| crystal | space group | measured | method | result |
|---|---|---|---|---|
| Ti₄Al₂CN | P-3m1 | Ti2AlC0.5N0.5 (alloy, P63/mmc): bulk modulus 152 GPa (300 K, resonant ultrasound spectroscopy) | r2SCAN | bulk modulus B_0 155 GPa |
| lithium aluminum rhodium sulfide Li₂AlRhS₄ | C2/c | - | r2SCAN | calculated density 3.58 g/cm^3; ΔE vs. competing phases 16 meV per atom; cohesive energy 4.21 eV per atom |
| barium gallium rhodium fluoride Ba₂Ga₂Rh₂F₃ | P4/nmm | - | r2SCAN | calculated density 6.58 g/cm^3; ΔE vs. competing phases 39 meV per atom; cohesive energy 5.01 eV per atom; density of states at the Fermi level 0.13 per eV per atom |
| barium mercury zinc selenide BaHg₂ZnSe₄ | I222 | - | r2SCAN+rVV10 | calculated density 6.83 g/cm^3; ΔE vs. competing phases 15 meV per atom; cohesive energy 2.96 eV per atom |
| Li5Cu3Re8O32 | P3 | - | HSE06 | mean atomic volume 37 A^3/atom |
| calcite-type FeBO₃ | R-3c | density 4.28 g/cm³ (trigonal, 298 K, X-ray density) | r2SCAN+U | calculated density 4.23 g/cm^3; ΔE vs. competing phases -28 meV per atom |
| CsCl-type LaMg | - | - | PBE | magnetization M 0.0 Bohr magnetons per atom |
| RbAgSe | P4/nmm | - | r2SCAN | formation energy -0.8 eV per atom |
| Sc-Ni-Al compound ScNiAl | Imma | - | r2SCAN | mean atomic volume 15 A^3/atom |
| K₆AsI₃ | P2₁/c | - | PBE | calculated density 2.27 g/cm^3; cohesive energy 2.20 eV per atom |
| silver iron oxide AgFe₂O₄ | P-1 | - | r2SCAN | calculated density 5.24 g/cm^3; ΔE vs. competing phases 96 meV per atom; cohesive energy 4.53 eV per atom |
| BaFe2O4 | P21 | BaFe2O4 (Cmc21): volume 15.47 Å³/atom (diffraction) | r2SCAN+U | mean atomic volume 16 A^3/atom |
| orthorhombic TiNiSi | Pnma | volume 13.19 Å³/atom (diffraction) | PBEsol | mean atomic volume 13 A^3/atom |
| lithium lutetium oxide Li₂Lu₄O₇ | C2/c | - | r2SCAN | magnetization M 0.0 Bohr magnetons per atom |
| Rb3SBr | R3c | - | r2SCAN | mean atomic volume 46 A^3/atom |
| gold vanadium fluoride AuV₂F₃ | I4/mmm | - | r2SCAN+U | transport spin polarization for the optimal current direction 0.0 %; maximum altermagnetic splitting ΔE_max 0.00 eV; average altermagnetic spin splitting 0.000 eV; altermagnetic (AM) stabilisation energy ΔE = min(E_non-AM) − min(E_AM) -1.4 meV per magnetic atom |
| TaC | P63/mmc | - | r2SCAN | magnetization M 0.0 Bohr magnetons per atom |
| tantalum nickel beryllium boride TaNiBe₂B₂ | Cmmm | - | r2SCAN | formation energy -0.3 eV per atom |
| cesium sodium selenide CsNaSe | P4/nmm | - | r2SCAN+rVV10 | energy to release solid Se 4.02 eV per Se atom; mass fraction released as Se in the first step 33.6 % |
| Ba-Pd-Bi compound BaPdBi | Pnma | - | r2SCAN | calculated electronic band gap 0.0 eV |
| beryllium cobalt oxide BeCoO₂ | P4₁2₁2 | - | r2SCAN+U | formation energy -2.1 eV per atom |
| cesium lanthanum sulfide CsLaS₂ | R3m | - | r2SCAN+rVV10 | formation energy -2.2 eV per atom |
| Pt-Cu compound PtCu | Pm-3m | - | r2SCAN | mean atomic volume 13 A^3/atom |
| InTaO3 | R-3 | - | r2SCAN | formation energy -2.4 eV per atom |